tetragonal CuLaOSe [P4/nmm], (001)-plane biaxial strain: -0.8%
functional: GGA-PBEsol
lowest optical phonon at the zone centre (negative if imaginary): 61.79 cm⁻¹
mean electronic relative permittivity: 8.354
long-wavelength refractive index (mean over directions): 2.890

hexagonal InS [P-6m2]
functional: CHGNet 0.3.0+D3(BJ) (machine-learned potential)
volume: 26.1 Å³ per atom
experiment: InS (Pnnm): volume = 23.29 Å³/atom (diffraction)